We ran LDA on triclinic C6H22F4N2Sn (space group P-1) and found that its theoretical band gap is 5.0 eV.
We ran r2SCAN on cubic Cs2KVBr6 (space group Fm-3m) (ferromagnetic (111) sheets with alternating magnetization) and found that its V/N is 36 Å^3/atom.
We ran PBEsol on tetragonal K2NiCl4 (space group I4/mmm) and found that its density of states within about 0.2 eV of the Fermi energy is 0.263 states/eV per atom, its spin polarisation near the Fermi level is 18.00 % and its highest spin magnetic moment among all atomic sites is 0.395 μ_B.
When a 2D sheet of ScTeCl is calculated with PBEsol, the average in-plane Young's modulus of the sheet is 41.47 N/m.
When tetragonal Co6IrPt (space group P4/mmm) is calculated with LDA, the magnetic moment per atom is 1.3 μ_B/atom.
When monoclinic In3Al2PSb4 (space group Cm) is calculated with PET-OMat-S+D3(BJ) (machine-learned potential), the V/N is 30 Å^3/atom.
In the lab, PbSnO3 (phase not stated) shows a density of 8.1 g/cm³. When cubic perovskite PbSnO3 is calculated with r2SCAN, the crystallographic density Dx is 9.136 g/cm^3, the nearest-neighbor distance averaged over all atoms is 2.209 Å, the cell length a is 4.081 Å and the Sn-site bond length averaged over the 6 nearest neighbours is 2.040 Å.
When rhombohedral LiTaO2 (space group R3m) is calculated with LDA, the B0 is 178 GPa.
When orthorhombic GeTe5 (space group Cmcm) is calculated with SevenNet-l3i5 (machine-learned potential) (remark: doubtful: it includes the strain energy of another functional's geometry), the ΔEf is 0.1 eV/atom.
When orthorhombic K2CuAgHf2S6 (space group Amm2) is calculated with SCAN (remark: doubtful: it includes the strain energy of another functional's geometry), the ΔEf is -1.4 eV/atom.
We ran mBEEF on trigonal VPt2SSe5 (space group P3m1) (moments aligned ferromagnetically) (remark: doubtful: it includes the strain energy of another functional's geometry) and found that its ΔEf is -0.4 eV/atom.
We ran HSE06 on monoclinic Cu2SO3 (space group P21/c) ((010) in-plane biaxial strain of -1.6%) and found that its absorption edge at α = 10 μm⁻¹ is 3.580 eV, its optical reflectivity at a wavelength of 589 nm is 14.14 %, its n at 589 nm is 2.205, its optical extinction coefficient at a wavelength of 589 nm is 0.000, its n at 193 nm is 1.924 and its optical extinction coefficient at a wavelength of 193 nm is 0.894.
As measured, unstrained Fe3Ge (P63/mmc) has a volume of 12.21 Å³/atom (diffraction). When hexagonal Fe3Ge (ε_[0001] = +1.2%, uniaxial) is calculated with PET-OMat-S (machine-learned potential), the V/N is 12 Å^3/atom.
We ran r2SCAN on monoclinic TaSi2 (space group C2/m) and found that its density of states within about 0.2 eV of the Fermi energy is 0.527 states/eV per atom.
When orthorhombic Al2Te3 (space group Imm2) is calculated with HSE06, the V/N is 33 Å^3/atom.
When orthorhombic LaNi4Pb (space group Cmmm) (at the lattice parameters of LaNi4Ge) is calculated with r2SCAN, the density of states within about 0.2 eV of the Fermi energy is 0.561 states/eV per atom.
When trigonal In2AlN2P (space group P3m1) is calculated with PBEsol, the V/N is 17 Å^3/atom.
When orthorhombic K2CrSiO5 (space group Pmmn) is calculated with PBE+U, the cell length a is 6.417 Å, the lattice parameter b is 6.714 Å and the cell parameter along the c axis is 5.950 Å.
When cubic perovskite AgTaO3 is calculated with B3LYP, the theoretical Eg (direct) is 4.063 eV, the polycrystalline shear modulus in the Voigt-Reuss-Hill approximation is 101.0 GPa, the polycrystalline Young's modulus (Hill) is 261.7 GPa, the elastic stiffness coefficient c11 is 429.8 GPa, the elastic stiffness coefficient c12 is 105.6 GPa and the elastic stiffness coefficient c44 is 72.85 GPa.
When NaMgBiI6 (space group P312) is calculated with MACE-MPA-0 (machine-learned potential), the V/N is 42 Å^3/atom.
Experimentally, Ag3AsS4 (Pmn21) has a volume of 22.33 Å³/atom (diffraction). When orthorhombic Ag3AsS4 (space group Pmn21) is calculated with r2SCAN, the V/N is 23 Å^3/atom.
We ran PBEsol on monoclinic Na4Cd4P2BiSb (space group Pm) (+3.38% shear deformation between [100] and [010]) and found that its nearest-neighbor distance averaged over all atoms is 2.775 Å, its shortest Bi–neighbor distance in the first coordination shell is 2.932 Å and its longest center-to-vertex distance in the Bi coordination polyhedron is 3.035 Å.
When hexagonal Pt2Sn3 (space group P63/mmc) is calculated with MS-PBEl (remark: doubtful: it includes the strain energy of another functional's geometry), the ΔEf is -0.6 eV/atom.
When orthorhombic MgZnGa4O8 (space group Amm2) is calculated with mBJ (remark: doubtful), the harmonic mean of the directional hole effective masses is 2.401 m_0.
We ran RPA@r²SCAN on rhombohedral CaZrN2 (space group R-3m) and found that its ΔEf is -1.6 eV/atom.
When SnSi5C6 (space group R3) (-3% uniaxial strain along [0001], other dimensions held) is calculated with HSE06@PBE, the theoretical band gap is 3.3 eV.
When cubic NaAc2OsSe6 (space group Fm-3m) is calculated with BEEF-vdW, the V/N is 26 Å^3/atom.
We ran mBEEF on cubic LaYMn2Al6 (space group Fm-3m) and found that its ΔEf is -0.2 eV/atom.
We ran PET-OMat-S (machine-learned potential) on hexagonal TaAg5 (space group P-62m) (remark: without LO-TO splitting) and found that its maximum zone-center phonon frequency (no LO-TO splitting) is 162 cm-1.
When monoclinic Ba4SiBr4 (space group C2/m) is calculated with LDA, the theoretical Eg (direct) is 0.549 eV.
We ran HSE06 on tetragonal SrCu2O4 (space group I41/a) (+2.4% shear deformation between [110] and [001]) and found that its theoretical band gap is 2.2 eV.
We ran PBEsol on hexagonal Nb3VSi2Sn2 (space group P-6m2) and found that its theoretical band gap is 0.0 eV.